First-principles data

Within r2SCAN, a V_In (q = 0) center (14-fold site) in monoclinic SrMg₄In₈ [C2/m] (26-atom cell) is found to have a D(E) averaged from about 0.4 eV below to about 0.4 eV above E_F of 0.392 states/eV per atom.
Within PET-OMAD-S (machine-learned potential), a V_Rh (q = 0) center (site 2 of 3) in tetragonal La₂Rh₄GaSn₃ [P4̄m2] (30-atom cell, from the pure elements) is found to have a formation energy E_f of 0.88 eV.
Within AM05, In8Al15GeAs20Sb4 [P3m1] (remark: doubtful: the moment doesn't fit the electron count, so bands are partly filled on this k-mesh) is found to have a theoretical energy gap between occupied and unoccupied states of 0.000 eV.
Pd substituting for Cu in IrRhCuSi [F-43m] (1 in 8) was studied in LDA, where its D(E) averaged from about 0.4 eV below to about 0.4 eV above E_F equals 0.521 states/eV per atom.
Within PBEsol, the (100) surface of Ru2AlP [Cmcm] (7.7 Å film) is found to have a surface energy per unit area of 2.29 J/m^2.
Within PBEsol, a Hf_Al center (site 2 of 2) in monoclinic SrAl₄O₇ [C2/c] (1 in 8) is found to have a total spin magnetic moment of the cell of 0.944 Bohr magnetons and a largest atomic spin magnetic moment of 0.092 Bohr magnetons.
Within PET-OMat-S (machine-learned potential), a Cd_Ag center in tetragonal Sr₄PtAg [P4/mmm] (1 in 4) is found to have a substitutional energy of 0.24 eV.
a (001)-oriented tetragonal SrCo₄Ge₆ surface [I4̄2m] (4.3 Å film) was studied in SevenNet-0 (machine-learned potential), where its surface energy per unit area equals 0.83 J/m^2.
Within HSE06, tetragonal Ba₂Au₃Zn₄Sn [P4̄m2] is found to have a D(E) averaged from about 0.4 eV below to about 0.4 eV above E_F of 0.412 states/eV per atom.
Within PBEsol, Zn substituting for Al (5-fold site) in La2Pd4InAl3 [C222] (1 in 9) is found to have a substitutional energy of 0.65 eV.
Within OFR2, an Al_Sn center in orthorhombic Ti₅Ga₂Sn [Fmmm] (1 in 4) is found to have a D(E) averaged from about 0.4 eV below to about 0.4 eV above E_F of 1.220 states/eV per atom.
Within r2SCAN+D3(BJ), Sc3Pd2Ge4 [C2/m] is found to have a D(E) averaged from about 0.4 eV below to about 0.4 eV above E_F of 0.364 states/eV per atom.
The (101̄0) surface plane of kotulskite (PdTe) (10.8 Å film) was studied in SCAN+rVV10, where its theoretical band gap equals 0.00 eV. Experiment gives bulk PdTe (NiAs type, P63/mmc) a band gap of 0 eV (a metal, no gap).
Within PBEsol, a Cd_In center (site 1 of 2) in trigonal Y₉In₃O₂ [P3̄m1] (1 in 6) is found to have a substitutional energy of 0.57 eV.
a (110)-oriented tetragonal Ta₅Ru surface [P4/mmm] (6.8 Å film) was studied in rev-vdW-DF2 (remark: doubtful: it includes the strain energy of another functional's geometry), where its surface energy per unit area equals 2.95 J/m^2.
trigonal MgLaCu₂Ga₂ [P3̄m1] was studied in r2SCAN, where its ΔE_f equals -0.42 eV/atom.
a (0001)-oriented trigonal MgIn₆Sn₂ surface [P3̄m1] (9.9 Å film) was studied in r2SCAN (remark: doubtful: it includes the strain energy of another functional's geometry), where its surface energy per unit area equals 0.44 J/m^2.
Within r2SCAN, monoclinic CaNbSi₂O₇ [C2] is found to have an a-axis lattice constant of 6.797 Å, a length of lattice vector b of 8.607 Å and a lattice constant c of 4.631 Å.
Within HSE06, a (100)-oriented film of LuAu₃ (about 7 Å thick, with Pd for the outermost Au) is found to have a work function φ of 3.98 eV.
A V_O (q = 0) center (site 1 of 8) in monoclinic ordered Hf₀.₅Ti₀.₅NbO₄ [Pm] (24-atom cell, from the pure elements) was studied in r2SCAN+D3(BJ), where its formation energy E_f equals 5.72 eV.
Within HSE06, an Ir_Co center in trigonal CoSi₄ [P3₁21] (1 in 6) is found to have a substitutional energy of -1.29 eV.
Within r2SCAN, an Oᵢ (q = 0) center in orthorhombic Ti₃CS [Cmcm] (30-atom cell, from the pure elements) is found to have a formation energy E_f of -3.29 eV.
orthorhombic MgGeSbAs [I2₁2₁2₁] was studied in HSE06, where its ΔE_f equals -0.22 eV/atom.
a (010)-oriented monoclinic Au₇Ag₅ surface [C2/m] (8.6 Å film) was studied in HSE06, where its work function φ equals 4.60 eV.
Within BEEF-vdW, a Sr_Y center in Y₂Mo₂O₇ pyrochlore (1 in 8) (remark: doubtful: it includes the strain energy of another functional's geometry) is found to have a substitutional energy of 1.18 eV.
Pd5Au [C2/m] was studied in PET-OMat-S (machine-learned potential), where its lowest zone-centre optic mode frequency (negative when imaginary) equals 85.54 1/cm.
a (101̄0)-oriented hexagonal Y₃Au₅ surface [P6̄2m] (12.6 Å film) was studied in N12 (remark: doubtful: it includes the strain energy of another functional's geometry), where its surface energy per unit area equals 1.26 J/m^2.
Within vdW-DF3-opt1, the (100) surface of SrRuPF [P4/nmm] (6.0 Å film) is found to have a work function φ of 3.76 eV.
a (110)-oriented monoclinic ScNbO₄ surface [C2/c] (9.0 Å film) was studied in TASK, where its theoretical band gap equals 4.07 eV. In experiments on bulk ScNbO4 (monoclinic wolframite-type, P2/c), the band gap is 4.8 eV (powder, UV-vis diffuse reflectance).
Within PET-OMat-S (machine-learned potential), an As_P (q = 0) center in hexagonal Sr₃Ca₃As₄P₂ [P6̄2m] (36-atom cell, from the pure elements) is found to have a formation energy E_f of 0.01 eV.
A Te_Cl center in tetragonal K₂MgCl₂I₂ [I4/mmm] (1 in 10) was studied in SevenNet-l3i5 (machine-learned potential), where its substitutional energy equals 2.90 eV.
a (001)-oriented monoclinic CsZnI₃ surface [C2/m] (12.3 Å film) was studied in TASK, where its VBM depth below vacuum equals 6.22 eV.